Calculated properties

* Mo2 S1 Se3 (P3m1), (0001) in-plane biaxial strain of +1.5%, no out-of-plane cell relaxation: GW (G0W0@PBE) calculated band gap 0.97 eV
* Hf2 Se8 Si1 Zr1 (Amm2): B3LYP calculated band gap 0.89 eV
* In4Te2SeS (P3m1), -0.75% biaxial strain in the (0001) plane: r²SCAN calculated band gap 0.71 eV
* potassium tin oxide KSnO3 (P4mm): r²SCAN calculated band gap 0.00 eV
* wurtz-stannite MgCu2SiS4: GGA-PBE calculated band gap 1.62 eV; vs expt.: band gap 3.2 eV (powder, UV/Vis/NIR diffuse reflectance)
* lead indium niobium oxide Pb2InNbO6 (Amm2): HSE06@PBE calculated band gap 4.02 eV
* As2 In3 N1 (P3m1): LAK calculated band gap 0.00 eV
* Al2O3 (Pna21), +1% biaxial strain in the (001) plane: r2SCAN+D3(BJ)-ATM calculated band gap 5.89 eV; vs expt.: unstrained Al2O3 (phase not stated): band gap 8.7 eV (approximate value)
* tungsten titanium oxide WTiO4 (Pmmm), biaxial ε∥ = +3%, (100) plane: GGA-PBEsol calculated band gap 0.00 eV
* indium gallium nitride InGaN2 (P3m1), uniaxial strain ε = -4.5% along [1-100]: GGA-PBE (remark: doubtful: the gap is so narrow that the bands may be crossed or inverted) calculated band gap 0.09 eV; vs expt.: In0.5Ga0.5N (alloy, wurtzite, P63mc): band gap 1.75 eV (film, 295 K, optical absorption)
* Mo1 O9 Te2 (Cmmm): HSE06@PBE calculated band gap 1.48 eV
* rutile TiO2 (P42/mnm), biaxial ε∥ = -1.5%, (001) plane: TPSS calculated band gap 2.07 eV; vs expt.: unstrained TiO2 (rutile, P42/mnm): band gap 3.0 eV (bulk)
* potassium silver oxide KAg3O2 (P-3m1): HSE06@PBE calculated band gap 2.34 eV
* Ge2 N4 Sn1 (P21/m): DFT-LDA calculated band gap 1.17 eV
* potassium silver bromide KAgBr2 (P-3m1), biaxial ε∥ = +1.5%, (0001) plane: HSE06@PBE calculated band gap 3.56 eV
* nickel vanadium oxide NiV2O6 (P-1): r²SCAN calculated band gap 1.41 eV
* wurtzite AlSb: HSE06@PBE calculated band gap 1.59 eV; vs expt.: AlSb (F-43m): band gap 1.58 eV (indirect)
* Ge2 In2 O7 (Fd-3m), P = 4 GPa: HSE06@PBE calculated band gap 3.20 eV; vs expt.: Ge2 In2 O7 (C2/m) at ambient pressure: band gap 4.43 eV
* scandium indium nitride Sc6InN7 (R-3m), uniaxial strain ε = +0.75% along [11-20]: GGA-PBE calculated band gap 0.28 eV
* Bi1 S6 Sb3, two-dimensional structure, +0.8% equibiaxial in-plane strain: PW91 calculated band gap 0.65 eV
* magnesium beryllium nitride MgBe2N2 (P-3m1): GW (G0W0@PBE) calculated band gap 5.76 eV
* tin sulfide SnS (Pnma), uniaxial strain ε = +2% along [001]: GW (G0W0@PBE) (remark: doubtful: the k-points may have missed a band edge, or a crossing of bands) calculated band gap 0.84 eV; vs expt.: unstrained SnS (Pnma): band gap 1.01 eV (powder, diffuse reflectance spectroscopy)
* rutile-type ZnF2: HSE06@PBE calculated band gap 6.09 eV; vs expt.: band gap 7.0 eV
* Mn-Al-Sn compound Mn6AlSn (P-6m2): SCAN (remark: not the ground state) calculated band gap 0.00 eV